Calculated properties

crystal, space group, theory, remark, mean atomic volume [Å³ per atom], measured
NaLiTaNbO6, C2, PBE, -, 13, -
ordered PbS0.5Se0.5, "R-3m, #166", PET-MAD-S 1.6 (machine-learned potential), -, 28, -
Sb2Se2Te, "R3m, #160", rev-vdW-DF2, -, 29, volume = 28.79 Å³/atom (diffraction)
Ga4N3P, "P-43m, #215", LDA, -, 13, -
LiZnPS4, I-4, PET-OMat-S (machine-learned potential), -, 22, volume = 20.96 Å³/atom (diffraction)
rock salt magnesium selenide, -, PET-OMat-S (machine-learned potential), -, 21, -
ordered Ge0.8Sn0.1Si0.1, "Cm, #8", PBE, -, 25, -
ordered Ta3Sn0.25Ge0.25Si0.5, "Fm-3, #202", PBEsol, -, 17, -
AlB2-type molybdenum diboride, -, PBEsol, -, 9, volume = 8.27 Å³/atom (diffraction)
BiI6Sb, "R3, #146", PET-MAD-S 1.6+D3(BJ) (machine-learned potential), -, 42, -
In4TeSeS2, P3m1, LDA, -, 27, -
HfScW2VMo, Cm, optB88-vdW, -, 18, -
AgAuBi2Sr2, "P-6m2, #187", PBE, -, 31, -
ordered In0.5Ga0.5AlO3, "Cm, #8", PBEsol, -, 11, -
AlB3P4, "P-43m, #215", SevenNet-l3i5 (machine-learned potential), -, 13, -
Au9HgSn2, "C2, #5", r²SCAN, -, 19, -
P2PbSn, "P3m1, #156", PBE+D3(BJ), -, 30, -
AlN, Fm-3m, PET-OMat-S (machine-learned potential), -, 8, AlN (P63mc): volume = 10.43 Å³/atom (diffraction)
Na4O8SSe, "F222, #22", PBE, -, 14, -
HfO4Sn, "Pmn2_1, #31", MACE-MPA-0+D3(BJ) (machine-learned potential), -, 12, -
LiLaInGa5, P4/mmm, PBEsol, -, 20, -
copper monotelluride, "Fm-3m, #225", PBEsol, -, 20, CuTe (Pmmn): volume = 22.45 Å³/atom (diffraction)
Ni3Rh2Y, "P6/mmm, #191", PBE, doubtful, 15, -
AgW4, "Fmmm, #69", PET-OMat-S (machine-learned potential), -, 16, -
Hf2MgO5, "Cmcm, #63", MACE-MPA-0+D3(BJ) (machine-learned potential), -, 13, -
BaO6SnSrTi, "I-4, #82", rigid-ion Morse (force field), doubtful, 13, -
ThCr2Si2-type As2BaCo2, -, CHGNet 0.3.0 (machine-learned potential), -, 20, -
Cs3O8ScV2, "P-3m1, #164", CHGNet 0.3.0 (machine-learned potential), -, 19, -
CoNiSi3V, "R3m, #160", PBEsol, -, 13, -
HfWFe2, P4/mmm, PBEsol, -, 14, -
α-quartz germania, "P3_221, #154", MACE-MPA-0 (machine-learned potential), -, 14, "volume = 13.54 Å³/atom (298 K, diffraction)"
zircon-type ZrSiO4, -, LDA, -, 11, volume = 10.99 Å³/atom (diffraction)